Calculated properties

Fe-Co-Ni compound Fe3Co3Ni4 (space group P4mm, no. 99) by GGA-PBE -> net magnetization 1.5 μB per atom; vs lab value: Fe3Co3Ni4 (alloy, Fm-3m): saturation moment per atom = 1.459 μB (saturation magnetisation from 60-300 K extrapolated to 0 K)
Sn4S5Se3, 2D form, biaxial in-plane strain ε = +1.2% by HSE06@PBE -> computed smallest direct gap 1.837 eV
ZnV2O6 (zinc vanadium oxide) (space group C2, no. 5), +0.75% (001) biaxial strain by r²SCAN (remark: doubtful: it includes the strain energy of another functional's geometry) -> E_strain 0.723 meV atom⁻¹
Ni-Fe compound NiFe (space group R-3m, no. 166) by revPBE -> E_f 0.0 eV per atom
MgAl2CSi (space group P3m1), at 3 GPa by PET-MAD-S 1.6 (machine-learned potential) -> mean atomic volume 15 A^3/atom
Sn (space group Pm-3m) by r²SCAN -> mean Fermi speed 13.51 10⁵ m/s, Voigt–Reuss–Hill shear modulus 18.26 GPa, VRH-averaged elastic modulus E 49.20 GPa, elastic stiffness constant C11 131.3 GPa, elastic stiffness constant C12 14.90 GPa, elastic stiffness constant C44 6.14 GPa; vs lab value: Sn (I41/amd): shear modulus = 20 GPa; Sn (β, I41/amd): Young's modulus = 49.9 GPa (293 K)
SnSi5C6 (space group P3m1, no. 156) by HSE06@PBE -> computed Eg 1.6 eV
SiGe (space group I-4m2, no. 119) by GGA-PBEsol -> mean atomic volume 17 A^3/atom